Compound	Symmetry	measured	Theory	Result
cubic CaZrO3	Pm-3m	volume = 12.99 Å³/atom (diffraction)	r²SCAN	volume 13.9 Å³ per atom
Tb3Fe5O12	Ia-3d	volume = 12.02 Å³/atom (diffraction)	HSE06+D3	volume 11.7 Å³ per atom
Ba8Sn4S15	Pca21	-	LDA	volume 27.0 Å³ per atom
orthorhombic LaNi12B6	Cmc2_1	-	AM05	spin moment of Ni 0.00 μB
cubic Laves phase HoRh2	-	volume = 17.06 Å³/atom (diffraction)	r²SCAN0	volume 16.9 Å³ per atom
hexagonal SmPd2Al3	P6/mmm	volume = 17.76 Å³/atom (diffraction)	PBE0	volume 17.8 Å³ per atom
α-Na2B4O7	-	volume = 10.13 Å³/atom (diffraction)	PET-MAD (a learned potential that was trained on r²SCAN), at its own relaxed structure and not DFT's	volume 11.2 Å³ per atom
CuP2	P21/c	volume = 16.14 Å³/atom (diffraction)	r²SCAN0	volume 16.1 Å³ per atom